First-principles data

We ran PET-OMat-S (machine-learned potential) on Mg2AgInSe4 in I-42m and found that its formation energy is -0.83 eV/atom.
When SrCaPt2Mg in Imm2 is calculated with PET-MAD-S 1.6 (machine-learned potential), the shear modulus (Hill average) is 31.25 GPa, the Young's modulus (Hill average) is 80.10 GPa, the Poisson's ratio (Hill average) is 0.282, the longitudinal speed of sound in a polycrystal is 3.653 km/s, the transverse speed of sound in a polycrystal is 2.013 km/s and the elastic Debye temperature is 233.7 K.
When Ca2SeH2 in P-3m1 is calculated with optB88-vdW, the volume is 18.6 Å³/atom.
We ran PET-MAD-S 1.6 (machine-learned potential) on Ca2AgAu4Sb3 in P-4m2 and found that its bulk modulus is 69 GPa.
When Re4S4Te3Se in R3m (biaxially strained by +0.5% in the (0001) plane) is calculated with r²SCAN, the strain normal to the (0001) plane is -0.288 %.
We ran DSH on NbVMoO8 in Cm and found that its calculated band gap is 3.14 eV.
We ran PET-OMat-S (machine-learned potential) on Bi2OS2 in Cmc21 and found that its mean lattice thermal conductivity at 300 K is 1.040 W/(m K) and its mean lattice thermal conductivity at 300 K with a single isotope of each element is 1.041 W/(m K).
We ran LDA on Au2NiIn in I4/mmm (at the lattice parameters of Au2AgIn) and found that its density of states within about 0.2 eV of the Fermi level is 0.557 states/eV per atom, its mean Fermi velocity is 7.094 10⁵ m/s and its largest spin moment on one atom is 0.000 μB.
We ran PBEsol on W4MoN5 in P-6m2 and found that its bulk modulus is 396 GPa.
When zirconium dialuminide in P6/mmm (uniaxial strain ∥ [1-100]: -3%) is calculated with PBEsol, the lowest optical phonon at the zone centre (negative if imaginary) is 138.7 cm⁻¹.
When Ta2CN in P3m1 is calculated with r²SCAN, the density of states within about 0.2 eV of the Fermi level is 0.534 states/eV per atom and the mean Fermi velocity is 3.647 10⁵ m/s.
We ran SevenNet-l3i5 (machine-learned potential) on LiCuC2 in P4/mmm and found that its bulk modulus is 57 GPa.
We ran r2SCAN+SOC on CsRbPbBrI3 in Imm2 (remark: doubtful: the cell and its end members may not have kept one structure) and found that its energy of mixing from Cs2PbBrI3 and Rb2PbBrI3 in the Immm structure is 0.478 meV/atom.
When GaTaO4 in F-43m is calculated with PET-OMAD-S (machine-learned potential), the bulk modulus is 94 GPa.
When Fr2RbH3 in I4/mmm is calculated with r²SCAN, the hole mass (harmonic mean over directions) is 0.704 m_e.
We ran r2SCAN+D3(BJ)-ATM on Ti3RuPd4 in P4/mmm and found that its formation energy is -0.68 eV/atom.
We ran PBEsol on columbite-type magnesium niobate (remark: without LO-TO splitting) and found that its highest zone-center phonon frequency is 892 cm-1. Experiment gives MgNb2O6 (Pbcn) a highest zone-centre phonon of 906.8 cm⁻¹ (powder, doped, Raman).
We ran r²SCAN on NbN in Pm-3m and found that its lowest optical phonon at the zone centre (negative if imaginary) is 166.6 cm⁻¹.
When R-niobia in C2/m is calculated with PBEsol, the static dielectric constant is 24.7. As measured, Nb2O5 (amorphous) has a static permittivity of 41.4 (ac value).
We ran r²SCAN on ordered Ba0.5Sr0.5O in P4/mmm and found that its formation energy is -2.82 eV/atom.
We ran r²SCAN on BaTaBiO6 in P312 (remark: without LO-TO splitting) and found that its highest zone-center phonon frequency is 709 cm-1.
When TaIrGe in F-43m is calculated with PBEsol, the hole mass (harmonic mean over directions) is 0.653 m_e, the shear modulus (Hill average) is 81.31 GPa, the Young's modulus (Hill average) is 216.9 GPa, the elastic constant C11 is 295.2 GPa and the elastic constant C12 is 178.0 GPa.
We ran r2SCAN+D3(BJ) on Cs2Na3LiSbAs in Pm (remark: without LO-TO splitting) and found that its highest zone-center phonon frequency is 289 cm-1.
When Cs2TaOCl5 in I4mm is calculated with PBEsol, the mean electronic relative permittivity is 2.981, the long-wavelength refractive index (mean over directions) is 1.726 and the birefringence (extraordinary less ordinary index) is -0.057.